Computed values

| formula | space group | case | theory | remark | result | measured |
|---|---|---|---|---|---|---|
| intermetallic AuCu2Bi3 | P-3m1 | - | PET-OMat-S (machine-learned potential) | - | lowest optical-branch frequency at the BZ center (negative for an imaginary mode) 28.52 cm⁻¹ | - |
| AlGaAs2 (aluminum gallium arsenide) | P-3m1 | - | GGA-PBEsol | - | near-Fermi-level density of states (DOS, window half-width ≈ 0.2 eV) 0.442 states/eV per atom | - |
| WS2 (tungsten disulfide) | - | nanosheet | LDA | without LO-TO splitting | maximum zone-center phonon frequency (no LO-TO splitting) 443 cm⁻¹ | - |
| HfZr2Al2N5 (hafnium zirconium aluminum nitride) | R-3m | - | GGA-PBEsol | - | volume 10.4 A^3/atom | - |
| Al2GaP2Sb | P3m1 | - | MACE-MPA-0 (machine-learned potential) | - | shear modulus (VRH average) 34.38 GPa; Hill-averaged Young's modulus 89.30 GPa; second-order elastic constant C11 122.5 GPa; second-order elastic constant C12 51.14 GPa; second-order elastic constant C13 44.22 GPa; second-order elastic constant C33 142.0 GPa | - |
| InSbSe2Te | R3m | - | PBE+D3(BJ) | doubtful: the gap is so narrow that the bands may be inverted | hole conductivity effective mass (directional harmonic mean) 0.455 m_0 | - |
| Au2C (gold carbide) | P42/mnm | - | PET-MAD-S 1.6 (machine-learned potential) | - | enthalpy of formation 1.36 eV per atom | - |
| intermetallic BaCaMg2Zn2 | Amm2 | biaxial ε∥ = +1%, (100) plane | MACE-MPA-0 (machine-learned potential) | - | E_strained − E_unstrained 0.796 meV/atom; average of the two in-plane principal stresses (tension taken as positive) 0.476 GPa | - |
| NaScZr2O6 (sodium scandium zirconium oxide) | Pmm2 | - | SevenNet-l3i5 (machine-learned potential) | - | volume 14.5 A^3/atom | - |
| GeSi2N4 | Cc | biaxial ε∥ = -1%, (001) plane | GGA-PBE | - | maximum distance from Ge to its first-shell neighbors 1.853 Å; strain component in the direction normal to (001) 0.583 % | - |
| V2CO | R-3m | under 1.5 GPa pressure | LDA | - | density of states at the Fermi energy 0.495 states/eV per atom; mean Fermi speed 4.466 10⁵ m/s | - |
| HfCoNiSi2 | I-4m2 | - | PET-OMat-S (machine-learned potential) | - | lowest optical-branch frequency at the BZ center (negative for an imaginary mode) 135.7 cm⁻¹ | - |
| Ba2LaNbO6 (barium lanthanum niobium oxide) | C2/m | biaxial ε∥ = +0.75%, (010) plane | GGA-PBEsol | doubtful | hole conductivity effective mass (directional harmonic mean) 3.123 m_0 | - |
| AsMn2SbO6 | R3m | +3% biaxial strain in the (0001) plane | GGA-PBEsol | - | near-Fermi-level density of states (DOS, window half-width ≈ 0.2 eV) 0.160 states/eV per atom; spin polarization P close to the Fermi level 100 %; largest local magnetic moment (spin contribution) 3.735 Bohr magnetons | - |
| Li2AgBi | Fm-3m | - | LDA | - | volume 17.2 A^3/atom | Li2AgBi (F-43m): volume = 19.10 Å³/atom (diffraction) |
| K2BrI | P4/mmm | - | PET-OMAD-S (machine-learned potential) | - | enthalpy of formation -1.70 eV per atom | - |
| intermetallic Cu2NiSn | Pmmn | - | GGA-PBEsol | - | maximum distance from Ni to its first-shell neighbors 2.808 Å | - |
| PtCo3SiS2 | R-3m | - | GGA-PBEsol | - | near-Fermi-level density of states (DOS, window half-width ≈ 0.2 eV) 0.802 states/eV per atom; spin polarization P close to the Fermi level 0.61 %; largest local magnetic moment (spin contribution) 0.705 Bohr magnetons | - |
| SiP (silicon phosphide) | - | nanosheet, using the GeP cell parameters | HSE06@PBE | - | calculated VBM–CBM gap 2.37 eV | - |
| intermetallic NiCu2Al | P2/m | biaxial ε∥ = +1%, (001) plane | MS2 | - | near-Fermi-level density of states (DOS, window half-width ≈ 0.2 eV) 0.456 states/eV per atom; mean Fermi speed 5.207 10⁵ m/s | - |
| Sr2HfPbO6 (strontium hafnium lead oxide) | C2/m | - | LDA | without LO-TO splitting | maximum zone-center phonon frequency (no LO-TO splitting) 751 cm⁻¹ | - |
| LiMo3O4 (lithium molybdenum oxide) | Cmmm | under 20 GPa pressure | WC | - | near-Fermi-level density of states (DOS, window half-width ≈ 0.2 eV) 0.465 states/eV per atom | - |
| half-Heusler BiNiLu | - | - | r²SCAN | - | calculated VBM–CBM gap 0.19 eV | - |
| intermetallic IrAgCd4Al2 | R3m | using the IrAgCd4In2 cell parameters | GGA-PBE | - | near-Fermi-level density of states (DOS, window half-width ≈ 0.2 eV) 0.360 states/eV per atom | - |
| PbSnO2 (lead tin oxide) | P4mm | uniaxial [110] strain of +0.5% | LDA | - | volume 18.0 A^3/atom | - |
| InBN2 | P3m1 | - | vdW-DF-C09 | - | lowest optical-branch frequency at the BZ center (negative for an imaginary mode) 181.7 cm⁻¹ | - |
| Nb2CN | R-3m | biaxial ε∥ = -2.25%, (0001) plane | GGA-PBE | - | near-Fermi-level density of states (DOS, window half-width ≈ 0.4 eV) 0.408 states/eV per atom | - |
| 4H-germanium | - | - | GGA-PBE | - | volume 24.0 A^3/atom | Ge (Fd-3m): volume = 22.63 Å³/atom (298 K, diffraction) |
| Li2TaNbO6 (lithium tantalum niobium oxide) | R-3 | uniaxial [0001] strain of -2.4% | SevenNet-0 (machine-learned potential) | - | volume 10.9 A^3/atom | - |
| Ti2CdPb | Pmmm | +1.5% biaxial strain in the (001) plane | GGA-PBE | - | volume 20.3 A^3/atom | - |
| TiO2 (titanium dioxide) | P6222 | +3% shear, axes [1-100] and [11-20] | HSE | - | calculated direct gap Eg,dir 5.154 eV | unstrained TiO2 (anatase, I41/amd): smallest direct gap = 3.98 eV (experiment quoted from earlier work) |
| MnCoNi6 | R-3m | - | MEAM (force field) | without LO-TO splitting | maximum zone-center phonon frequency (no LO-TO splitting) 301 cm⁻¹ | - |